First-principles data

Compound & Space group & Case & experiment & Method & Remark & Result \\
\hline
Ga$_{3}$As$_{2}$Sb(010) surface & Imm2 & 12.3 Å film & - & PBEsol+D3(BJ) & - & VBM depth below vacuum 4.51 eV \\
lead dibromide & Pnma & - & - & LDA & - & calculated energy band gap 2.25 eV \\
MnP-type nickel monosilicide(100) surface & Pnma & 10.2 Å film & - & PBEsol & - & avg. NN distance r$_{NN}$ 2.264 Å; film thickness measured between the outermost atomic centers 9.199 Å; shortest interatomic contact 2.227 Å \\
Ga$_{3}$InPAs$_{2}$Sb & Pmm2 & - & - & PBEsol & - & formation energy per atom -0.23 eV/atom \\
FeCoPtNi & Pmmm & - & - & PET-OMat-S (machine-learned potential) & - & formation energy per atom -0.15 eV/atom \\
MoSnS$_{2}$Se$_{2}$ & Cm & sheet, 1 layer & - & LDA & - & electron work function 5.68 eV \\
Ta$_{3}$SiGe$_{5}$ & C2 & - & - & PBEsol & - & N(E) within ~0.4 eV of E$_{F}$ 0.317 states/eV per atom; mixing energy relative to TaSi$_{2}$ and TaGe$_{2}$ in the P6222 structure 10.54 meV atom⁻¹ \\
Al$_{4}$GaAsSb$_{4}$(010) surface & P1 & 4.3 Å film & - & PBE & - & surface energy per unit area 0.44 J/m^2 \\
orthorhombic germanium monoselenide & - & sheet, 2 layers & GeSe (Pnma): electron affinity 4.27 eV (ionisation energy less the band gap) & PBE & - & CBM depth below vacuum 3.53 eV \\
Si$_{2}$GeN$_{4}$ & P1 & neutral missing N atom (VN) (site 6 of 16), 28-atom cell & - & PBE & doubtful & total magnetization of the cell 0.498 μ_B; maximum atom-resolved spin moment 0.107 μ_B \\
Ba3ZrTi2O9 & Amm2 & neutral Ba vacancy (site 1 of 2), 30-atom cell & - & r²SCAN & - & total magnetization of the cell 1.997 μ_B; maximum atom-resolved spin moment 0.219 μ_B \\
V$_{2}$CdMnO$_{7}$ & C2 & - & - & LDA & doubtful & hole effective mass (harmonic mean over directions) 2.250 m₀ \\